- ZnBe₂O₃ (Imm2, no. 44): DFT-HSE06 calculated VBM–CBM gap 5.17 eV
- Al₆C₃N₂ (R3̄m, no. 166), helium interstitial: DFT-r2SCAN binding energy Eb of one inserted He atom -1.78 eV, lattice volume expansion due to a single helium interstitial 3.1 Å3, change in total magnetic moment of the cell on adding one He atom 0.00 μB
- Cs₃SrSnCl₇(0 0 1) (I4mm, no. 107), same orientation, cut at a different position: r²SCAN+rVV10 γ_surf 0.17 J/m²
- HfO2: polar orthorhombic HfO2 with 1 O, 1 Zr and 1 H added, and 1 Hf removed, in charge state −2, structure b3cae8: PBEsol energy relative to the initial configuration 0.01 eV
- Ag(100)|NiO|MnO: PBE+U work function (WF) 2.98 eV, ordering energy E_ord 40.0 meV, thin-film stress -6.65 N/m, work of separation 0.479 J/m²
- SrBi₂O₆ (P3̄1m, no. 162): r²SCAN+rVV10 formation energy per atom -1.55 eV per atom
- Ge: germanium with 2 N and 1 Si added, in charge state +2, structure 513b1f: PBEsol energy relative to the initial configuration -3.45 eV
- TiPdGe (Pnma, no. 62): DFT-r2SCAN atomic volume 15.5 Å³ per atom [experimental value: TiPdGe (P-62m): volume = 15.52 Å³/atom (293 K, diffraction)]
- Al2O3: the α-Al2O3(0001) surface with 2 Al and 2 F added, and 1 O removed, structure 6df320: DFT-r2SCAN energy relative to the initial configuration -0.41 eV
- perovskite LaWN₃: DFT-r2SCAN atomic volume 13.0 Å³ per atom
- Y₃PdAg₂In₃ (P6̄2m, no. 189): BEEF-vdW net magnetization 0.00 μB per atom
- YZrGe (I4/mmm): r²SCAN+rVV10 formation energy per atom -0.81 eV per atom
- rutile MgF₂ (P4₂/mnm, no. 136), ion: Mg, by: vacancy, directions: 1: r²SCAN (on a learned potential's structures, which DFT didn't relax again where its forces were small, with any size correction from that potential's own relaxations) activation energy for magnesium vacancy hopping 1.12 eV
- NaScB₂O₅ (P2₁/c, no. 14): DFT-r2SCAN ε_STH − ε_VBM 2.46 eV, self-trapping energy for holes 1.10 eV
- Ag₂CdGa₂S₅ (P2₁, no. 4): DFT-r2SCAN formation energy of the most stable exchange antisite pair 0.11 eV
- BaHfN2 (P4/nmm): DFT-HSE06 calculated VBM–CBM gap 2.28 eV [experimental value: band gap = 2.17 eV (polycrystal, optical absorption edge)]